Calculations on PtMnSb (I-4m2) with PBE+SOC (remark: not the ground state) yield a net magnetic moment μ of 0.00 Bohr magnetons per atom. Experimentally, PtMnSb (F-43m) has a saturation moment per atom of 1.38 μB.
With rev-vdW-DF2, we obtain for MnPO3 (C2/m) a V/N of 11.8 A^3/atom.